Calculated properties

Co2NbGa (space group Fm-3m) by r2SCAN meta-GGA → volume 13.0 Å3/atom; vs expt.: volume = 13.17 Å³/atom (diffraction)
PtBaH₆ (space group R3̄m) by r2SCAN meta-GGA → volume 12.1 Å3/atom
YS2 (space group P21/c) by r2SCANh → volume 20.2 Å3/atom
C14 Al₂Hf by r2SCAN meta-GGA → volume 17.0 Å3/atom
CuIrY₂ (space group P2₁/m) by r2SCAN meta-GGA → volume 21.5 Å3/atom
GaMoO4 (space group I41md) by r2SCAN+U → volume 10.6 Å3/atom
CuZr₂Si₂ (space group C2/m) by r2SCAN meta-GGA → volume 16.3 Å3/atom
Th₂C₂Sb (space group C2/c) by r2SCAN meta-GGA → volume 22.3 Å3/atom
PbLu2S4 (space group Pnma) by r2SCAN meta-GGA → volume 23.5 Å3/atom
RuLuGe (space group Pnma) by r2SCAN meta-GGA → volume 17.9 Å3/atom; vs expt.: volume = 17.81 Å³/atom (diffraction)
Cs₂AsTe₃ (space group P2₁/c) by HSE06 hybrid DFT → volume 44.8 Å3/atom
Sc2Ti3Si4 (space group P21/c) by r2SCAN meta-GGA → volume 16.4 Å3/atom
calcium ferrite-type CaAl2O4 (space group Pnma) by r2SCAN meta-GGA → volume 9.4 Å3/atom; vs expt.: CaAl2O4 (P21/c): volume = 12.76 Å³/atom (diffraction)
InBiSeS₂ (space group P2₁/m) by r2SCAN meta-GGA → volume 27.0 Å3/atom
ZnAsP (space group I2₁2₁2₁) by r2SCAN meta-GGA → volume 20.0 Å3/atom
Bi₂CoZr₆ (space group P6̄2m) by r2SCAN meta-GGA → volume 22.1 Å3/atom